Computed values

Within MACE-MPA-0 (machine-learned potential), zinc-blende SnGe is found to have a volume of 28.5 Å³/atom. Within MACE-MPA-0+D3(BJ) (machine-learned potential), HfTi3O8 (Cm) ((100) biaxial strain, ε = -1.5%) is found to have a volume of 12.5 Å³/atom. Within GGA-PBEsol, CaZnO2 (R3m) is found to have a volume of 14.5 Å³/atom. NiPdGeSi (Pm) ((100) biaxial strain, ε = -1%) was studied in MACE-MPA-0 (machine-learned potential), where its volume equals 14.1 Å³/atom. Within GGA-PBEsol, hP12-tungsten diboride (under an applied pressure of 8 GPa) is found to have a volume of 8.9 Å³/atom. Experiment gives WB2 (P63/mmc) at ambient pressure a volume of 8.91 Å³/atom (diffraction). Within vdW-DF-cx, Mn2BiCl (P4mm) is found to have a volume of 22.5 Å³/atom. Mo4SSeTe6 (Pm) ([010] axis strained uniaxially by -1%) was studied in r2SCAN+D3(BJ), where its volume equals 23.6 Å³/atom. Ge3Si3N8 (R3) (-1.2% biaxial strain in the (0001) plane) was studied in GGA-PBE, where its volume equals 10.5 Å³/atom. Mo4S3Se5 (P3m1) (P3m1 order with 15% unlike pairs) was studied in DFT-LDA, where its volume equals 18.6 Å³/atom. Ni2Cu3Al3 (C2/m) was studied in EAM (force field), where its volume equals 13.4 Å³/atom. Co3Cu (P-3m1) was studied in PET-OMat-S (machine-learned potential), where its volume equals 11.1 Å³/atom. TlGaSeTe (P4mm) was studied in r2SCAN meta-GGA, where its volume equals 27.7 Å³/atom. Within GGA-PBE, Fe6SnPb2Si3 (P3m1) is found to have a volume of 15.6 Å³/atom. Within MACE-MPA-0 (machine-learned potential), B3Sb2As (Imm2) ((001) biaxial strain, ε = +0.75%) is found to have a volume of 16.9 Å³/atom. Within GGA-PBEsol, AgCuCl2 (R-3m) (at 4 GPa) is found to have a volume of 16.8 Å³/atom. HfWO5 (Pm) ((100) biaxial strain, ε = +1.5%) was studied in MACE-MPA-0 (machine-learned potential), where its volume equals 14.9 Å³/atom. magnesium oxide (P6_3/mmc) was studied in GGA-PBEsol, where its volume equals 17.9 Å³/atom. In experiments on MgO (Fm-3m), the volume is 9.34 Å³/atom (diffraction). Within GGA-PBEsol, clinoenstatite-type magnesium metagermanate ([001] axis strained uniaxially by +3.6%) is found to have a volume of 11.1 Å³/atom. As measured, unstrained MgGeO3 (C2/c) has a volume of 10.88 Å³/atom (293 K, diffraction). Sn2GePb (Pm) was studied in DFT-LDA, where its volume equals 31.0 Å³/atom. Within GGA-PBEsol, CsRbZrF6 (P-3m1) ([1-100] axis strained uniaxially by -0.75%) is found to have a volume of 18.3 Å³/atom. Within SevenNet-0 (machine-learned potential), HfZr2NbO8 (P-4m2) is found to have a volume of 11.4 Å³/atom. löllingite (iron diarsenide) was studied in GGA-PBEsol, where its volume equals 14.7 Å³/atom. Experimentally, it has a volume of 15.19 Å³/atom (diffraction). Within rev-vdW-DF2, InB3N4 (P-6m2) is found to have a volume of 12.1 Å³/atom. Within GGA-PBEsol, MoW2N3 (P-62c) ((11-20) biaxial strain, ε = -1%) is found to have a volume of 9.9 Å³/atom. Ti2Mo2CN3 (P3m1) ([0001] axis strained uniaxially by -1%) was studied in GGA-PBE, where its volume equals 10.0 Å³/atom. YAlN2 (R-3m) was studied in GGA-PBEsol, where its volume equals 11.3 Å³/atom. Within MACE-MPA-0 (machine-learned potential), Y2CoGa8 (P4/mmm) ((110) biaxial strain, ε = +0.8%) is found to have a volume of 18.5 Å³/atom. W2Mo2Ge3Si5 (Pm) was studied in GGA-PBEsol, where its volume equals 13.9 Å³/atom. Within DFT-LDA, Ga4Br7 (R-3m) is found to have a volume of 28.6 Å³/atom. Within PET-OMAD-S (machine-learned potential), Ti4ZnSnN2 (P-6m2) (+1% biaxial strain in the (0001) plane) is found to have a volume of 13.5 Å³/atom. Within SevenNet-0 (machine-learned potential), Cu2PbSnTe4 (I-4) ((100) biaxial strain, ε = +2.4%) is found to have a volume of 33.8 Å³/atom. CdZn3SSe3 (R3m) was studied in PET-OMAD-S (machine-learned potential), where its volume equals 22.9 Å³/atom.